Simulation summary

compound  symmetry  system  theory  remark  formation energy per atom [eV atom⁻¹]  measured
trigonal Sn₃Pb₃C₄Ge₂  P3m1  -  r2SCAN+rVV10  doubtful: it includes the strain energy of another functional's geometry  0.9  -
rhombohedral Hf₃Zr₂Si₄N  R3m  -  SevenNet-l3i5 (machine-learned potential)  doubtful: it relaxed to a cell whose proportions differ from the given one's by over 8%  -0.8  -
orthorhombic Pt₂AuAg  Pmm2  -  SevenNet-0 (machine-learned potential)  -  0.0  -
trigonal TiPtS₂Se₂  P3̄m1  -  rev-vdW-DF2  -  -0.9  -
HfZrSe₄  -  2D form  MACE-MPA-0 (machine-learned potential)  -  -1.4  -
trigonal Na₃Cl₂I  P3̄m1  -  PET-MAD-S 1.6 (machine-learned potential)  -  -1.9  -
In3Ga4Sb2As5  R3m  -  SCAN  doubtful: it includes the strain energy of another functional's geometry  -0.2  -
orthorhombic GaAlPSb  Pmm2  -  PET-OMat-S (machine-learned potential)  -  -0.3  -
hexagonal SmAuSn  P6₃mc  -  DFT-PBEsol  -  -0.8  -
tetragonal CsYSn₂O₆  I4̄2m  -  SevenNet-l3i5 (machine-learned potential)  -  -1.9  -
trigonal Mo₃CrN₄  P3̄m1  -  DFT-PBE  doubtful: it includes the strain energy of another functional's geometry  -0.4  -
hexagonal Nb₄P₂O  P6̄m2  -  DFT-PBEsol  -  -1.0  -
ε-GaTe  -  -  MACE-MPA-0+D3(BJ) (machine-learned potential)  -  -0.3  GaTe (C2/m): formation enthalpy -78.8 kJ/mol (298 K, calorimetry)
K2PtI6  Fm-3m  -  DFT-r2SCAN  -  -1.0  -
TaNbN2  Pmm2  -  DFT (LDA)  -  -1.6  -
cubic MoO₂  Fm3̄m  -  LAK  doubtful: it includes the strain energy of another functional's geometry  -2.1  MoO2 (P21/c): formation enthalpy -587.85 kJ/mol (298 K)
tetragonal Ca₂PbSnF₈  P4mm  -  PBE+D3(BJ)  -  -3.0  -
orthorhombic Sr₂ZrTiO₆  Pmm2  -  SevenNet-l3i5 (machine-learned potential)  -  -3.2  -
CoPtNi2Si4  Pm  -  DFT-PBE  -  -0.5  -
Ca2FeSi3  P6/mmm  -  DFT-PBE  -  0.5  -
orthorhombic TaNbP₂  Pmc2₁  -  revPBE  doubtful: it includes the strain energy of another functional's geometry  -0.2  -
tetragonal InHF₂  P4/mmm  -  DFT-PBE  -  -1.6  -
orthorhombic HfCoNiSi₂  Cccm  -  DFT-PBE  doubtful: it includes the strain energy of another functional's geometry  -0.7  -
monoclinic Sc₂Sb₂SeTe₅  Pm  -  DFT (LDA)  doubtful: it includes the strain energy of another functional's geometry  -0.8  -
monoclinic CdZn₅O₆  Cm  -  MACE-MPA-0 (machine-learned potential)  -  -1.5  -
RhNi3CuAl5  P4mm  -  DFT-r2SCAN  -  -0.7  -
SrSi2  P4332  -  PET-MAD-S 1.6 (machine-learned potential)  -  -0.4  SrSi2 (I41/amd): formation enthalpy -120.9 kJ/mol (298 K, Knudsen effusion mass spectrometry and weight loss)
MgSrO4  I422  -  DFT-PBEsol  -  -1.5  -
tetragonal TlCuSnN₂  P4̄m2  -  DFT-r2SCAN  -  0.7  -
cubic Ba₃GeS₄  Pm3̄m  -  MACE-MPA-0 (machine-learned potential)  -  -1.5  -
trigonal CoNi₂Pd  P3m1  -  DFT-PBEsol  -  0.1  -
tetragonal KYSn₂O₆  P4/mmm  -  DFT-PBE  -  -2.1  -